First-principles data

At the a Pourbaix diagram (r2SCAN, with tabulated energies of ions and oxides) level, A-site-ordered perovskite YCu3Mn4O12 (Im-3) shows a largest share of its atoms other than O and H that dissolve or leave as gas at pH 14 from 0.6 to 1.5 V of 88 %, a volume of the solids with oxygen that it turns into where it is least stable at pH 14 from 0.6 to 1.5 V, over its own of 0.3 and a largest driving force to decompose in water at pH 14 from 0.6 to 1.5 V of 0.13 eV per atom.

At the a Pourbaix diagram (r2SCAN, with tabulated energies of ions and oxides) level, cubic BiCu<sub>3</sub>Mn<sub>4</sub>O<sub>12</sub> (Im-3, no. 204) shows a largest share of its atoms other than O and H that dissolve or leave as gas at pH 14 from 0.6 to 1.5 V of 100 %, a volume of the solids with oxygen that it turns into where it is least stable at pH 14 from 0.6 to 1.5 V, over its own of 0.2 and a largest driving force to decompose in water at pH 14 from 0.6 to 1.5 V of 0.16 eV per atom.